SnPb3Si4C5Ge3 [Pm]; LDA (remark: doubtful: it includes the strain energy of another functional's geometry); ΔH<sub>f</sub>: 0.69 eV/atom
Tl<sub>2</sub>TiF<sub>6</sub> [P-3m1, #164]; AM05; ΔH<sub>f</sub>: -2.69 eV/atom
WMoO<sub>4</sub> [Cm, #8], two-dimensional structure, 1 ML; GGA-PBE (remark: doubtful: it includes the strain energy of another functional's geometry); ΔH<sub>f</sub>: -1.93 eV/atom
CaHF [F-43m, #216]; SevenNet-l3i5 (machine-learned potential); ΔH<sub>f</sub>: -2.24 eV/atom
Bi<sub>4</sub>Sb<sub>2</sub>STe<sub>8</sub> [C2/m, #12]; GGA-PBE (remark: doubtful: it includes the strain energy of another functional's geometry); ΔH<sub>f</sub>: -0.21 eV/atom
Zn5S3Se2 [C2]; r2SCAN+D3(BJ) (remark: doubtful: it includes the strain energy of another functional's geometry); ΔH<sub>f</sub>: -0.94 eV/atom
GeSnO4 [P21/c]; r2SCAN+D3(BJ)-ATM (remark: doubtful: it includes the strain energy of another functional's geometry); ΔH<sub>f</sub>: -1.84 eV/atom
TiMo2 [Fmmm]; LDA (remark: doubtful: it includes the strain energy of another functional's geometry); ΔH<sub>f</sub>: -0.07 eV/atom
RuNiGe<sub>2</sub> [P2<sub>1</sub>, #4]; GGA-PBE (remark: doubtful: it includes the strain energy of another functional's geometry); ΔH<sub>f</sub>: -0.19 eV/atom
Sb<sub>2</sub>Te<sub>3</sub> [R-3m, #166]; r²SCAN (remark: doubtful: it includes the strain energy of another functional's geometry); ΔH<sub>f</sub>: -0.12 eV/atom [observed: formation enthalpy = -56.49 kJ/mol, or -0.1171 eV/atom (273 K, metal solution calorimetry)]
CaMg<sub>3</sub>Se<sub>4</sub> [Pm-3m, #221]; LDA; ΔH<sub>f</sub>: -1.52 eV/atom
orthorhombic BaCl<sub>2</sub> [Pnma, #62]; GGA-PBE; ΔH<sub>f</sub>: -2.60 eV/atom [observed: formation enthalpy = -858.5 kJ/mol (298 K, experimental value from the JANAF tables)]
Mg<sub>3</sub>CdZn<sub>2</sub>O<sub>6</sub> [Cm, #8]; GGA-PBEsol; ΔH<sub>f</sub>: -2.00 eV/atom
Li<sub>2</sub>TeO<sub>4</sub> [Cmcm, #63]; PBE+D3(BJ) (remark: doubtful: it includes the strain energy of another functional's geometry); ΔH<sub>f</sub>: -1.33 eV/atom
GeSSe [P2<sub>1</sub>/m, #11]; PET-MAD-S 1.6 (machine-learned potential) (remark: doubtful: it includes the strain energy of another functional's geometry); ΔH<sub>f</sub>: -0.21 eV/atom
TlInAl<sub>2</sub>Br<sub>8</sub> [P-1, #2]; PET-OMat-S (machine-learned potential) (remark: doubtful: it includes the strain energy of another functional's geometry); ΔH<sub>f</sub>: -1.07 eV/atom